First-principles data

crystal & space group & case & theory & remark & result & expt. \\
\hline
PtS$_6$TiV & #8 & biaxially strained by -2% in the (010) plane & r²SCAN+D3(BJ) & - & a 12.59 Å; length of lattice vector b 3.417 Å; lattice constant c 7.871 Å; density 4.984 g/cm^3; nearest-neighbor distance averaged over all atoms 2.336 Å; shortest Ti–neighbor distance in the first coordination shell 2.337 Å & - \\
MgInSnSb & P4mm & +1.5% uniaxial strain along [001] & WC & doubtful & electronic density of states near the Fermi level (within about 0.2 eV) 0.406 states/eV per atom; average Fermi velocity 9.282 10⁵ m/s & - \\
InGa3Te2Se2 & Cm & - & rev-vdW-DF2 & - & mean atomic volume 29.2 Å3/atom & - \\
HgPb$_3$S$_3$Se & #47 & - & hybrid DFT (HSE06) & - & calculated energy band gap 0.00 eV & - \\
Au$_2$CdS$_3$SeSi & #8 & - & DFT-PBEsol & - & mean atomic volume 21.7 Å3/atom & - \\
W2CoPt & Pmmm & - & PBEsol+DMFT & - & largest local d moment surviving at long times in the paramagnet 0.431 Bohr magnetons; max. d-shell μ$_{inst}$ 1.512 Bohr magnetons; QP mass enhancement 1.486 & - \\
rutile plumbic oxide & - & biaxially strained by -0.5% in the (110) plane & DFT (r2SCAN) & - & mean atomic volume 14.1 Å3/atom & unstrained PbO2 (P42/mnm): volume = 13.88 Å³/atom (diffraction) \\
Nb4W2CoNi & R-3m & - & DFT-PBEsol & - & electronic density of states near the Fermi level (within about 0.2 eV) 0.882 states/eV per atom; spin polarization near the Fermi level 17.43 %; maximum spin magnetic moment on a single atom 0.952 Bohr magnetons & - \\
F$_6$GeMn & #2 & - & hybrid DFT (HSE06) & - & total magnetic moment per atom 0.00 Bohr magnetons per atom & - \\
In$_8$W & #139 & - & hybrid DFT (HSE06) & - & heat of formation 0.37 eV per atom & - \\
C$_2$Ge$_3$Si$_5$ & #8 & - & AM05 & - & electronic density of states near the Fermi level (within about 0.2 eV) 0.069 states/eV per atom & - \\
AuAl & P21/m & +1.5% uniaxial strain along [001] & hybrid DFT (HSE06) & - & mean atomic volume 17.1 Å3/atom & - \\
Al$_4$CoRu$_2$ & #123 & - & DFT (r2SCAN) & - & B$_0$ 172 GPa & - \\
Ag$_5$Al$_3$ & #156 & - & DFT (r2SCAN) & - & second-order elastic constant C$_{44}$ 31.53 GPa; Poisson's ratio from the Hill-averaged bulk and shear moduli 0.352; longitudinal sound velocity v$_l$ (polycrystalline) 4.354 km/s; transverse elastic wave velocity in the polycrystal 2.078 km/s; Debye temperature Θ$_D$ from the average sound velocity 272.1 K & - \\
TiRh & P4/mmm & +4.5% shear strain between [100] and [001] & DFT-PBEsol & - & electronic density of states near the Fermi level (within about 0.2 eV) 1.196 states/eV per atom; average Fermi velocity 3.574 10⁵ m/s; E(ε) − E(0) 4.683 meV atom⁻¹; shear stress σ$_s$ 2.521 GPa & - \\
Fe$_2$Ni$_7$ & #189 & - & DFT-PBEsol & - & electronic density of states near the Fermi level (within about 0.2 eV) 0.922 states/eV per atom; spin polarization near the Fermi level -60.06 %; maximum spin magnetic moment on a single atom 2.625 Bohr magnetons & - \\